Simulation summary

Formula & Space group & Theory & Remark & Result & measured \\
\hline
Zn$_2$Y$_3$ & P4/mmm & DFT (r2SCAN) & metallic, and in good metals electrons carry most of the heat & B/G 1.72; longitudinal sound velocity v$_L$ 4.31 km/s; shear sound velocity 2.47 km/s; average elastic wave velocity v$_m$ 2.74 km/s; θ$_{Debye}$ 279 K; minimal lattice thermal conductivity (k$_{min}$) 0.60 W/mK & - \\
ZrNaKSe$_3$ & C2/c & r2SCAN+rVV10 & - & minimum zirconium–selenium bond distance d$_{min}$ 2.49 Å; minimum sodium–selenium bond distance d$_{min}$ 2.78 Å; minimum potassium–selenium bond distance d$_{min}$ 3.52 Å & - \\
Sc2Rh5InB2 & P4/mbm & DFT (r2SCAN) & - & principal component of the electric field gradient at the scandium site -1.29 ×10²¹ V/m²; scandium electric field gradient (EFG) asymmetry parameter 0.68; Sc quadrupolar coupling constant C$_Q$ (absolute value) 6.87 MHz; highest pure quadrupole resonance frequency of scandium 1.40 MHz; principal component of the electric field gradient at the indium site 8.12 ×10²¹ V/m²; indium electric field gradient (EFG) asymmetry parameter 0.00 & - \\
In$_2$CuBa & Cmcm & DFT (r2SCAN) & - & Im ε$_{inter}$ at ħω = 0.5 eV 36; Im ε$_{inter}$ at ħω = 0.75 eV 24; Im ε$_{inter}$ at ħω = 1 eV 21; Im ε$_{inter}$ at ħω = 1.25 eV 18; Im ε$_{inter}$ at ħω = 1.5 eV 20; Im ε$_{inter}$ at ħω = 2 eV 16 & - \\
Ga$_2$ScTlBr$_6$ & R3 & r2SCAN+rVV10 & - & electron effective mass 2.90 m_0 & - \\
PdZnPr$_2$O$_6$ & P2$_1$/c & DFT (r2SCAN) & 4f levels left out & ΔE$_{hull}$ 0.0 meV/atom; crystallographic density D$_x$ 7.41 g/cm³ & - \\
C$_6$H$_{14}$F$_4$N$_2$O$_2$Zr & P$\bar{1}$ & r2SCAN+rVV10 & - & ΔE$_{hull}$ 140 meV/atom; crystal binding energy relative to isolated atoms 4.55 eV/atom; crystallographic density D$_x$ 2.06 g/cm³ & - \\
Ba4N2IBr & R-3m & r2SCAN+rVV10 & - & valence-band hole effective mass within the ab plane 1.7 m_0; c-axis hole mass m$_h$,c 3.1 m_0 & - \\
Zn$_2$SrGe$_2$ & I4/mmm & DFT (r2SCAN) & - & Im ε$_{inter}$ at ħω = 0.5 eV 36; Im ε$_{inter}$ at ħω = 0.75 eV 24; Im ε$_{inter}$ at ħω = 1 eV 21; Im ε$_{inter}$ at ħω = 1.25 eV 13; Im ε$_{inter}$ at ħω = 1.5 eV 11; Im ε$_{inter}$ at ħω = 2 eV 8.0 & - \\
CdICl & P2$_1$/m & r2SCAN+rVV10 & - & electron effective mass along a direction 3° from [100] 0.31 m_0; electron effective mass m$_e$* along the b direction 0.32 m_0; conduction-band effective mass at 3° from the normal to the (001) plane 0.39 m_0 & - \\
SnAgAsSe$_3$ & P2$_1$/m & hybrid DFT (HSE06) & - & computed E$_g$^dir 0.97 eV; bandgap calculated with spin–orbit coupling (SOC) 0.81 eV; computed SOC-corrected minimum direct gap 0.95 eV & - \\
RbZnPuTe3 & Cmcm & hybrid DFT (HSE06) & - & computed E$_{gap}$ 1.6 eV & - \\
Al$_3$Ag$_6$La$_2$ & P$\bar{6}$2m & DFT (r2SCAN) & - & Im ε$_{inter}$ at ħω = 0.5 eV 72; Im ε$_{inter}$ at ħω = 0.75 eV 56; Im ε$_{inter}$ at ħω = 1 eV 50; Im ε$_{inter}$ at ħω = 1.25 eV 40; Im ε$_{inter}$ at ħω = 1.5 eV 26; Im ε$_{inter}$ at ħω = 2 eV 13 & - \\
Al$_4$PtRhSr$_2$ & Amm2 & DFT (r2SCAN) & - & Sr 4d contribution to N(E$_F$) in states per eV per Sr atom 0.45; Rh 4d contribution to N(E$_F$) in states per eV per Rh atom 0.38; Pt 5d contribution to N(E$_F$) in states per eV per Pt atom 0.18; Al 3p contribution to N(E$_F$) in states per eV per Al atom 0.41 & - \\
InAg$_3$Ba$_3$ & Cmcm & DFT (r2SCAN) & - & average QTAIM atomic volume of Ba 32.1 Å^3; average QTAIM atomic volume of Ag 32.4 Å^3; average QTAIM atomic volume of In 37.6 Å^3 & - \\
ordered Pd$_3$Ga$_{0.5}$Al$_{0.5}$ & Cmmm & DFT (r2SCAN) & - & density of states at the Fermi level 0.42 per eV per atom & - \\
PaCoF$_6$ & R$\bar{3}$ & hybrid DFT (HSE06) & - & computed E$_g$^dir 3.82 eV & - \\
CdCoAsO$_5$H & Pnma & r2SCAN+U shifted to the HSE06 gap & - & n$_a$(589 nm) 1.89; RI at 589 nm (along b) 1.90; refractive index for 589 nm light polarised parallel to the c-axis 1.93 & - \\
TlIrMgH$_6$ & P312 & DFT (r2SCAN) & - & Ir 5d orbital occupancy per atom 8.1; Ir 5d-band center vs. VBM (occupied states) -1.66 eV; Tl 6s orbital occupancy per atom 1.9; Tl 6s-band center vs. VBM (occupied states) -3.69 eV; Tl 6p orbital occupancy per atom 0.8; Tl 6p-band center vs. VBM (occupied states) -2.94 eV & - \\
Rh$_5$FeTi$_4$ & P4/mmm & DFT (r2SCAN) & - & intensity reflection coefficient at 450 nm 51 %; intensity reflection coefficient at 550 nm 48 %; intensity reflection coefficient at 633 nm 48 %; intensity reflection coefficient at 650 nm 48 % & - \\
V$_2$RuBaO$_8$ & P$\bar{3}$ & r2SCAN shifted to the HSE06 gap & - & refractive index in the long-wavelength limit 2.25; high-frequency relative permittivity 5.06; optical birefringence (λ → ∞) 0.189; 589 nm birefringence 1.600; photon energy hν at the 1 per micron onset of direct absorption 1.92 eV; computed absorption edge offset above E$_g$ 0.10 eV & - \\
GaBaSb & P3m1 & r2SCAN with spin–orbit coupling & - & spin splitting ΔE$_{VB}$ 180 meV; spin-orbit-induced spin splitting in the conduction band 10 meV; SOC-induced spin-splitting parameter α (conduction band) 0.46 eV Å & - \\
γ-tellurium(IV) oxide & P2$_1$2$_1$2$_1$ & DFT (r2SCAN) & - & B/G 0.95; longitudinal sound velocity v$_L$ 3.45 km/s; shear sound velocity 2.28 km/s; average elastic wave velocity v$_m$ 2.50 km/s; θ$_{Debye}$ 296 K; minimal lattice thermal conductivity (k$_{min}$) 0.71 W/mK & TeO2 (P41212): transverse speed of sound 0.617 km/s (slow shear wave); TeO2 (P43212): mean speed of sound 1.907 km/s (single crystal, 303 K); TeO2 (tetragonal): Debye temperature 232 K (single crystal, calorimetric, low-temperature limit, from 0.06-0.28 K heat capacity, relaxation calorimetry); TeO2 (tetragonal, P41212): longitudinal speed of sound 3.472 km/s (293 K, Hill average from single-crystal constants, ultrasonic pulse) \\
Ni5Pt6Sn & Immm & DFT (r2SCAN) & - & atomic volume 14 A^3/atom & - \\